Pd (space group Cmcm) by DFT (PBE) (remark: doubtful: it includes the strain energy of another functional's geometry) => energy relative to the face-centred cubic (fcc) structure 142.8 meV/atom
Pb2SeTe (space group C2/m), C2/m order by GFN1-xTB (tight binding) => atomic volume 27.8 A^3/atom
Cd5ZnS2Se4 (space group P3m1) by DFT (PBEsol) => m_e* 0.07 m_0
TaAs (space group I41md), (001) biaxial strain, ε = +0.8% by DFT (PBEsol) => atomic volume 17.2 A^3/atom
RuCo2NiSi8 (space group P4/mmm) by DFT (PBE) (remark: doubtful: it includes the strain energy of another functional's geometry) => formation energy -0.34 eV/atom
AuIn (space group P4/mmm) by rSCAN (remark: doubtful: it includes the strain energy of another functional's geometry) => formation energy -0.13 eV/atom [experiment: AuIn (phase not stated): formation enthalpy -10.8 kcal/mol, or -0.234 eV/atom (298.15 K)]
NaAgFe2O3 (space group P212121) by r2SCAN meta-GGA => maximum atom-resolved spin moment 3.610 Bohr magnetons
MoReTe4, two-dimensional crystal by DFT (PBEsol) => average DOS within approximately ±0.2 eV of the Fermi level 0.363 states/eV per atom
AlAsO4 (space group P3121), +1% biaxial strain in the (0001) plane by DFT (PBE) => atomic volume 14.8 A^3/atom [experiment: unstrained AlAsO4 (P3121): volume 13.61 Å³/atom (173 K, diffraction)]
VWN2 (space group P-6m2) by rSCAN => average DOS within approximately ±0.4 eV of the Fermi level 0.347 states/eV per atom
VNbO4 (space group Pc), -0.8% biaxial strain in the (001) plane by DFT (PBEsol) => a 5.490 Å, cell length b 4.662 Å, c lattice constant 5.569 Å, ρ_calc 5.360 g/cm3, mean nearest-neighbour distance 1.931 Å, shortest Nb nearest-neighbour distance 1.921 Å
CaCdAsBr (space group Pmm2), at 1 GPa by HSE06@PBE => calculated smallest direct gap 2.118 eV
vacancy-ordered double perovskite Rb2PtBr6 (space group Fm-3m), on the lattice of K2PtBr6 by GLLB-SC => m_e* 0.56 m_0
InAlO3 (space group P63/mmc), (0001) biaxial strain, ε = +2% by DFT (PBEsol) => direction-averaged hole mass m_h (harmonic mean) 1.373 m_0, elastic strain energy 8.343 meV/atom, average in-plane stress (σ_xx + σ_yy)/2 (tensile > 0) 5.907 GPa
Ga2AlNAs2 (space group P3m1), +0.75% biaxial strain in the (0001) plane by DFT (PBE) => a 3.833 Å, c lattice constant 9.265 Å, ρ_calc 4.653 g/cm3, mean nearest-neighbour distance 2.213 Å, shortest As nearest-neighbour distance 2.407 Å, longest As–X distance (X = first-shell neighbor) 2.476 Å
HfSi3O8 (space group P2), +1.5% biaxial strain in the (001) plane by HSE06@PBE => calculated smallest direct gap 6.504 eV
WMo2 (space group Fmmm), uniaxial [001] strain of +1% by DFT (PBEsol) => atomic volume 15.5 A^3/atom
Mn2FePt9 (space group P4/mmm) by SevenNet-0 (machine-learned potential) => atomic volume 15.1 A^3/atom
KAs4O6Cl (space group P6/mmm) by DFT (PBE) => calculated smallest direct gap 3.191 eV
HfV3O8 (space group P-4m2) by DFT (PBEsol) => maximum atom-resolved spin moment 1.052 Bohr magnetons
HgGaSSe (space group R3m) by DFT-LDA => average DOS within approximately ±0.2 eV of the Fermi level 0.515 states/eV per atom
CsPbBr2I (space group P4/mmm), uniaxial [110] strain of +1.6% by PET-MAD-S 1.6 (machine-learned potential) => elastic strain energy 0.646 meV/atom, uniaxial tensile stress (negative in compression) 0.295 GPa
SrZrAs2 (space group R-3m) by DFT (PBEsol) => average DOS within approximately ±0.2 eV of the Fermi level 0.177 states/eV per atom, mean magnitude of the group velocity on the Fermi surface 5.918 10⁵ m/s
Hf5C2N3 (space group I4/mmm) by revTPSS (remark: doubtful: it includes the strain energy of another functional's geometry) => formation energy -1.60 eV/atom
GaInN2 (space group R-3m) by SevenNet-l3i5 (machine-learned potential) => formation energy 0.20 eV/atom
Pb2NbTiO6 (space group P4/mmm), uniaxial [110] strain of +1% by DFT (PBE) => atomic volume 13.1 A^3/atom
zincblende ZnS, (001) biaxial strain, ε = -2.4% by PET-OMat-S (machine-learned potential) (remark: without LO-TO splitting) => highest-frequency Γ mode without LO–TO splitting 274 cm-1 [experiment: unstrained ZnS (F-43m): highest zone-centre phonon 278 cm⁻¹ (at 16 K, by Raman scattering)]
ordered EuSe0.5Te0.5 (space group R-3m), (0001) biaxial strain, ε = -0.8% by DFT (PBE) => atomic volume 31.0 A^3/atom
NiCrO4 (space group Cmcm) by DFT (PBE) (remark: doubtful) => atomic volume 11.7 A^3/atom [experiment: volume 11.57 Å³/atom (diffraction)]
WS2, two-dimensional crystal by rev-vdW-DF2 => ionization potential 5.91 eV
PbC (space group P-6m2) by PET-MAD-S 1.6 (machine-learned potential) => formation energy 1.96 eV/atom
TaGeSi (space group Fdd2) by r2SCAN meta-GGA => average DOS within approximately ±0.2 eV of the Fermi level 0.252 states/eV per atom